Th3N4 (R-3m)
functional: r2SCAN
average volume per atom: 17.0 A^3/atom
lab value: volume 16.96 Å³/atom (diffraction)